First-principles data

With MVS, we obtain for α-Fe (-0.8% uniaxial strain parallel to [111]) a calculated E_g of 0.0 eV. As measured, unstrained Fe (Im-3m) has a band gap of 0 eV (a metal, no gap).
With LDA, we obtain for AgIn3As2Te2 (P-4m2) (sheared by +2.25% between the [001] and [100] axes) a calculated E_g of 0.0 eV.
With HSE06, we obtain for MgHg4S5 (P3m1) (-1% uniaxial strain along [1-100]) a calculated E_g of 0.7 eV.
Calculations on WS2 (R-3m) with r2SCAN+SOC yield a calculated E_g of 0.0 eV. Measurements on WS2 (phase not stated) find a band gap of 1.35 eV (298 K, bulk).
With HSE06+D3, we obtain for C2H6Zn (P2_1/c) (at p = 8 GPa) a calculated E_g of 4.9 eV.
Calculations on Ca2CoNi3P4 (P-4m2) with BEEF-vdW yield a calculated E_g of 0.0 eV.
With r2SCAN, we obtain for Na2LiCoH6 (Fm-3m) a calculated E_g of 2.5 eV.
Calculations on SrCu4Sn2 (I4/mcm) (+2.4% biaxial strain in (001), no Poisson relaxation) with AM05 yield a calculated E_g of 0.0 eV.
Calculations on ε-Bi2O3 (Pccn) (-1% uniaxial strain along [100]) with PBEsol yield a calculated E_g of 2.2 eV. In experiments on unstrained Bi2O3 (tetragonal), the band gap is 2.78 eV.
With HSE06, we obtain for ordered HgSnP1.5Sb0.5 (C2) a calculated E_g of 0.0 eV.
Calculations on Ba2Lu2O5 (P4/mmm) (at p = 20 GPa) with DD-r2SCANH yield a calculated E_g of 4.1 eV.
With HSE06, we obtain for Pb2HgSnTe4 (P2/m) a calculated E_g of 0.0 eV.
With LDA, we obtain for ordered CdSe0.5Te0.5 (P-4m2) (+3% strain along [100], no Poisson relaxation) a calculated E_g of 0.2 eV.
Calculations on MgHgZnS3 (Imm2) with DD-r2SCANH yield a calculated E_g of 2.6 eV.
With HSE12s, we obtain for CoAl2SO8 (Cmmm) ((001) biaxial strain, ε = +1.6%) a calculated E_g of 1.7 eV.
With HSE06+D3(BJ), we obtain for VPtS3Se (P3m1) (spins alternating (10-10) planes) a calculated E_g of 0.0 eV.